{"formula": "Na2TiF6", "sg": "P-31m", "xc": "mBEEF", "volume [Å³/atom]": 12.7, "lab value": "Na2TiF6 (P-3m1): volume 13.93 Å³/atom (diffraction)"}
{"formula": "Bi2SeTe2", "sg": "C2/m", "xc": "r2SCAN+D3(BJ)", "volume [Å³/atom]": 33.0}
{"formula": "Pd3Zn", "sg": "Pm-3m", "xc": "r2SCAN-L", "volume [Å³/atom]": 14.9}
{"formula": "Ca2CdI5Br", "sg": "Cm", "xc": "SevenNet-l3i5+D3(BJ) (machine-learned potential)", "volume [Å³/atom]": 37.0}
{"formula": "HfTiSi", "sg": "P-62m", "xc": "GGA-PBEsol", "volume [Å³/atom]": 16.8}
{"formula": "TlMgScCl6", "sg": "P312", "xc": "vdW-DF2", "volume [Å³/atom]": 29.6}
{"formula": "TiRuCN", "sg": "P-3m1", "xc": "r2SCAN-L", "volume [Å³/atom]": 10.2}
{"formula": "CdAs2", "sg": "I4_122", "case": "(110) biaxial strain, ε = -4.5%", "xc": "BLYP+D3(BJ)-ATM", "volume [Å³/atom]": 23.6}
{"formula": "Ta3Fe", "sg": "P4/mmm", "xc": "GGA-PBEsol", "volume [Å³/atom]": 15.8}
{"formula": "KCa2Cd2As3", "sg": "R-3m", "xc": "r²SCAN", "volume [Å³/atom]": 29.4}
{"formula": "BaCa3Sn8", "sg": "R32", "xc": "GGA-PBEsol", "volume [Å³/atom]": 32.5}
{"formula": "InAlB2P4", "sg": "Pmm2", "case": "at 5 GPa", "xc": "PET-OMat-S (machine-learned potential)", "volume [Å³/atom]": 16.2}
{"formula": "Au3TaSe2Te2", "sg": "Cmm2", "xc": "LDA", "volume [Å³/atom]": 27.3}
{"formula": "Ti4AlSn", "sg": "C2/m", "xc": "LDA", "volume [Å³/atom]": 16.5}
{"formula": "B20 MnSi", "case": "(001) biaxial strain, ε = +0.75%", "xc": "PET-OMat-S (machine-learned potential)", "volume [Å³/atom]": 11.7, "lab value": "unstrained MnSi (P213): volume 11.82 Å³/atom (diffraction)"}
{"formula": "GeSi5C2", "sg": "Pmm2", "case": "ε_[100] = +2.4%, uniaxial", "xc": "HSE", "volume [Å³/atom]": 15.0}
{"formula": "hexagonal BaBr2", "case": "ε_[1-100] = -1.5%, uniaxial", "xc": "GGA-PBEsol", "volume [Å³/atom]": 32.4, "lab value": "unstrained BaBr2 (Pnma): volume 33.90 Å³/atom (diffraction)"}
{"formula": "LaIrIn5", "sg": "P4/mmm", "xc": "LDA", "volume [Å³/atom]": 22.7}
{"formula": "ZnTe", "sg": "P6_422", "case": "ε_[0001] = +0.75%, uniaxial", "xc": "LAK", "volume [Å³/atom]": 27.6, "lab value": "unstrained ZnTe (F-43m): volume 28.08 Å³/atom (diffraction)"}
{"formula": "Mg3Ga", "sg": "Pm-3m", "xc": "LDA", "volume [Å³/atom]": 19.3}
{"formula": "GeTe2", "sg": "Fdd2", "case": "(001) biaxial strain, ε = +1.5%", "xc": "GGA-PBEsol", "volume [Å³/atom]": 35.9}
{"formula": "VSe", "sg": "P6_3/mmc", "case": "(0001) biaxial strain, ε = -1.6%", "xc": "GGA-PBEsol", "remark": "not the ground state", "volume [Å³/atom]": 16.4, "lab value": "unstrained VSe (P63/mmc): volume 16.59 Å³/atom (diffraction)"}
{"formula": "Ba2Mg3Ge", "sg": "R-3m", "xc": "SCAN+rVV10", "volume [Å³/atom]": 29.5}
{"formula": "GeSiC2", "sg": "R3m", "case": "pressurized to 10 GPa", "xc": "GFN1-xTB (tight binding)", "volume [Å³/atom]": 11.6}
{"formula": "IrO2", "sg": "Pa-3", "xc": "vdW-DF", "volume [Å³/atom]": 10.2, "lab value": "IrO2 (P42/mnm): volume 10.68 Å³/atom (diffraction)"}
{"formula": "Cs3KAu2P2", "sg": "Pm", "xc": "PET-MAD-S 1.6 (machine-learned potential)", "volume [Å³/atom]": 33.5}
{"formula": "InScZnO4", "sg": "R3m", "xc": "GGA-PBEsol", "volume [Å³/atom]": 12.5}
{"formula": "LT-TiPtGe", "case": "pressurized to 3 GPa", "xc": "r²SCAN", "volume [Å³/atom]": 17.3}
{"formula": "BiInO3", "sg": "Pna21", "case": "+1.2% biaxial strain in the (001) plane", "xc": "r²SCAN", "volume [Å³/atom]": 14.3, "lab value": "unstrained BiInO3 (Pna21): volume 13.99 Å³/atom (diffraction)"}
{"formula": "CdGeO3", "sg": "R-3c", "xc": "r²SCAN", "volume [Å³/atom]": 10.4, "lab value": "CdGeO3 (C2/c): volume 12.98 Å³/atom (diffraction)"}
{"formula": "CdO", "sg": "R3m", "case": "ε_[0001] = -1%, uniaxial", "xc": "HSE", "volume [Å³/atom]": 16.3, "lab value": "unstrained CdO (Fm-3m): volume 12.94 Å³/atom (diffraction)"}
{"formula": "Ga4NP2Bi", "sg": "Pmm2", "xc": "r²SCAN", "volume [Å³/atom]": 20.2}